Simulation summary

At the PET-OMAD-S+D3(BJ) (machine-learned potential) level, a two-dimensional crystal of tin monoxide in Pmn2₁ (1-layer) shows a cleavage energy of 0.6 J/m².
According to PBEsol, CsKSe₃ in Cm has a volume of 33 Å³ per atom.
According to PET-OMat-S (machine-learned potential), Zn4SnSiGe2N8 in P1 has a shear modulus (Hill average) of 89.84 GPa, a Young's modulus (Hill average) of 226.1 GPa, a highest zone-centre vibration of the computed cell of 805.2 cm⁻¹, an energy of mixing from Zn2SnGeN4 and Zn2SiGeN4 in the Pc structure of 0.035 meV/atom, a Poisson's ratio (Hill average) of 0.258 and a longitudinal speed of sound in a polycrystal of 6.906 km/s.
At the PBEsol level, a neutral Cd vacancy in PdCd3 in Pm-3m (32-atom cell, Pd-rich) shows a formation energy of 0.4 eV.
According to PBEsol, the (100) surface of HfGeO4 in Cmmm (9.7 Å film) has an ionization energy of 7.7 eV.
At the PBEsol level, KRbAgAlF6 in F-43m shows a mean electronic relative permittivity of 2.317, a long-wavelength refractive index (mean over directions) of 1.522 and a birefringence (extraordinary less ordinary index) of 0.000.
At the LDA level, Ti substituting for Ta in VTaC2 in R-3m (1 in 7) shows a density of states within about 0.4 eV of the Fermi level of 0.406 states/eV per atom.
According to r2SCAN, lithium hydride in Fm3̄m has an electron effective mass of 0.31 electron masses.
At the PBEsol level, the (0001) surface plane of InGaO₃ in R3̄ (4.7-Å-thick slab) shows an ionization energy of 5.3 eV.
At the HSE06@PBE level, the (110) surface plane of hafnium silicate in F4̄3m (8.7-Å-thick slab) shows an ionization energy of 7.2 eV.
At the rigid-ion Morse (force field) level, the (100) surface plane of ordered Zr₀.₅Ti₀.₅O₂ in Pmn2₁ (7.8-Å-thick slab) shows a surface energy of 0.9 J/m².
At the PBE level, the (100) surface of Mg3Zn2O5 in C2/m (17.3 Å film) (remark: doubtful: it includes the strain energy of another functional's geometry) shows a surface energy of 2.5 J/m².
According to r2SCAN, In₂GaAl₃Sb₆ in Cm has a lattice constant a of 14.75 Å, a lattice constant b of 4.453 Å, a lattice constant c of 12.60 Å and a β of the conventional cell of 115.2 °.
At the PBE0@PBE level, the (11-20) surface of Ga3PAs2 in P3m1 (5.9 Å film) shows an electron affinity of 4.3 eV.
At the LAK level, a Cu-for-Fe substitution in LuFe₂ in Fd3̄m (1 of 16 replaced) shows a density of states within about 0.4 eV of the Fermi level of 0.491 states/eV per atom, a spin polarisation near the Fermi level of -44.78 %, a net spin moment of the cell of 26.93 μB and a largest spin moment on one atom of 2.500 μB.
According to PBEsol, the (112̄0) surface plane of CaHfO₂F₂ in R3m (5.5-Å-thick slab) has an electron affinity of 2.6 eV.
At the SCAN level, a two-dimensional crystal of 2H-tungsten ditelluride (layer count 2) shows an ionization energy of 4.7 eV.
According to PBE, the neutral N vacancy (site 3 of 4) in Ge₂SiN₄ in P2₁/m (28-site supercell, all Δμ = 0 relative to the elemental phases) has a formation energy of 2.4 eV.
According to SCAN, neutral Nb on the Ge site (site 2 of 2) in ScGe₂NbO₈ in I4̄ (24-site supercell) has a calculated widest gap near the Fermi level of 2.892 eV and a calculated gap between filled and empty levels of 0.000 eV.
At the PET-OMat-S (machine-learned potential) level, LiSbSeS in Cc shows a volume of 24 Å³ per atom.
In experiments on CsMnF3 (Pm-3m), the ordered moment is 4.77 μB (for Mn, 10 K, neutron powder diffraction). According to PBEsol, cubic CsMnF3 in Pm-3m has a largest spin moment on one atom of 4.152 μB.
According to LDA, ScSi₂TaO₈ in I4̄m2 has an elastic constant C13 of 155.5 GPa, an elastic constant C33 of 507.0 GPa and an elastic constant C44 of 113.6 GPa.
According to PBEsol, neutral F at an interstitial site in CuAu-ordered In₀.₅Ga₀.₅Sb (32-site supercell, all Δμ = 0 relative to the elemental phases) has a formation energy of -2.0 eV.
At the PBE+D3(BJ) level, neutral As on the Pt site in platinum diarsenide in P3̄m1 (27-site supercell) shows a density of states within about 0.4 eV of the Fermi level of 0.447 states/eV per atom.